DFT results

Formula; Space group; Case; measured; Method; Total magnetic moment per atom [μB per atom]
MnNi5Zn6; Immm; -; -; vdW-DF-cx; 0.27
Co1 Cr3; Pm3̄n; uniaxial [001] strain of -0.8%; -; HSE06; 0.74
Ba2 Mn1 O3; P3̄m1; at 4 gigapascals; -; optB86b-vdW; 0.83
Co1 Ru2 Si1; F4̄3m; -; -; optPBE-vdW; 0.63
As2 Co6 La1; P4/mmm; -; -; BLYP; 1.08
Heusler MnCo₂Si; Fm3̄m; under biaxial strain of -1% in the (111) plane; unstrained MnCo2Si (L2_1 Heusler, Fm-3m): saturation moment per atom 1.242 μB (5 K, SQUID magnetometry); PBEsol; 1.25
In1 Pu2 Rh2; P4/mbm; shear strain of +3% between the [110] and [001] directions; -; HSE06; 2.01
Ca2 Ir1 Sm1; Cmcm; -; -; PBEsol; 1.50
Mn2Ir2Co2GaSi; P-4m2; +0.75% biaxial strain in the (001) plane; -; PBEsol; 1.13
CaMn2O5; Pmmn; -; -; PBEsol; 0.00
MnCr2Co3; C2/m; on the lattice of MnPt2Co3; -; HSE06; 2.79
Co3 Cu2 Ni1; C2/m; using the Co₃Cu₂Al cell parameters; -; PBEsol; 0.91